DFT results

compound, symmetry, method, remark, result, experiment
C8H2O4Cl4, P21/c, HSE, -, computed minimum direct band gap 4.27 eV; computed band gap with SOC 4.14 eV, -
K₂CeCl₈, C2/m, HSE, -, computed minimum direct band gap 3.00 eV; computed band gap with SOC 2.92 eV, -
Cs2SnGeBr6, Fm-3m, r2SCAN+rVV10, -, computed minimum direct band gap 0.49 eV; computed band gap with SOC 0.23 eV, "Cs2SnGeBr6 (alloy, Pm-3m): band gap = 1.9 eV (diffuse reflectance)"
PbYF₅, C2/c, HSE, -, computed minimum direct band gap 6.77 eV; computed band gap with SOC 6.06 eV; computed spin-orbit-corrected direct band-gap energy 6.27 eV, -
BaLaMgTaO₆, F-43m, r²SCAN, -, computed minimum direct band gap 3.74 eV; computed band gap with SOC 3.67 eV, -
Y₂MgPdO₆, P2₁/c, HSE, -, computed minimum direct band gap 3.48 eV; computed band gap with SOC 3.45 eV, -
NbAsO₄, Pna2₁, r²SCAN, -, computed minimum direct band gap 3.30 eV, -
Ca4PCl5, C2/m, HSE, -, computed minimum direct band gap 2.81 eV; computed band gap with SOC 2.78 eV, -
Li₃TbDy₂S₆, C2/m, HSE, 4f levels left out, computed minimum direct band gap 3.36 eV, -
C₃H₇NO, P-1, HSE, -, computed minimum direct band gap 5.83 eV; computed band gap with SOC 5.72 eV, -
C₁₆H₁₈Br₂N₂NiO₂S₄, P-1, HSE, -, computed minimum direct band gap 3.06 eV, -
CsNbCl6, C2/c, HSE, -, computed minimum direct band gap 3.41 eV; computed band gap with SOC 3.38 eV, -
MgB12C2, Imma, HSE, -, computed minimum direct band gap 3.11 eV; computed band gap with SOC 2.94 eV, -
Y₂BiNpO₈, Cmmm, HSE, -, computed minimum direct band gap 1.30 eV, -
KTl₂SbBr₆, R3, r2SCAN+rVV10, -, computed minimum direct band gap 3.04 eV; computed band gap with SOC 2.85 eV, -
C₂₆H₂₄Cd₂N₆O₁₄, P-1, HSE, -, computed minimum direct band gap 3.17 eV; computed band gap with SOC 3.13 eV, -